DFT results

At the HSE03 level, the (100) surface of InGa2As2Sb [Imm2] (8.4 Å film) shows a computed lowest direct bandgap of 1.476 eV.

According to HSE03, the (110) surface of SrYAgSSe2 [Cmcm] (3.9 Å film) has a computed lowest direct bandgap of 1.843 eV.

According to r²SCAN+D4, UBi$_2$O$_6$ [P$\bar{3}$m1, trigonal] has a computed lowest direct bandgap of 2.122 eV.

At the SCAN level, MgPbSSe [P$\bar{6}$m2, hexagonal] shows a computed lowest direct bandgap of 1.374 eV.

At the HSE06 level, a (001)-oriented potassium nitrite surface [P2$_1$/c, monoclinic] (16.8-Å-thick slab) shows a computed lowest direct bandgap of 4.614 eV.

At the PBE0@PBE level, a sheet of Ge$_2$SSe [Pmc2$_1$, orthorhombic] (1L nanosheet) shows a computed lowest direct bandgap of 2.405 eV. When bulk Ge2SSe (alloy, Pnma) is measured, the smallest direct gap is 1.38 eV (polarised absorption and photoreflectance).

According to HSE06, a (010)-oriented SrCuInSe$_3$ surface [P2$_1$/m, monoclinic] (10.1-Å-thick slab) has a computed lowest direct bandgap of 2.045 eV.

According to HSE06, a (100)-oriented InAlAsSb surface [Pmn2$_1$, orthorhombic] (10.8-Å-thick slab) has a computed lowest direct bandgap of 1.781 eV.

According to HSEsol, a sheet of AsSeCl [P2$_1$/m, monoclinic] (1L nanosheet) has a computed lowest direct bandgap of 1.906 eV.

According to HSE06, NaPSe$_3$ [C2/m, monoclinic] has a computed lowest direct bandgap of 2.431 eV.

According to PBEsol, a (10-10) film of CsBr (about 13 Å thick) has a computed lowest direct bandgap of 3.885 eV.

According to HSE06, a (11$\bar{2}$0)-oriented Mg$_2$Zn$_3$S$_4$Te surface [R3m, rhombohedral] (3.9-Å-thick slab) has a computed lowest direct bandgap of 3.541 eV.

At the PBEsol+D3(BJ) level, the (010) surface of In3Ga2AsSb4 [Cm] (6.7 Å film) shows a computed lowest direct bandgap of 0.387 eV.

According to vdW-DF3-opt1, scheelite-type hafnium germanate has a computed lowest direct bandgap of 4.415 eV.

At the HISS level, bismuth orthotantalate [Cm, monoclinic] shows a computed lowest direct bandgap of 5.415 eV. In experiments on BiTaO4 (P-1), the band gap is 3.06 eV (powder, UV-vis diffuse reflectance).

According to HSE06, the (110) surface of AcOH [F-43m] (8.3 Å film) has a computed lowest direct bandgap of 4.029 eV.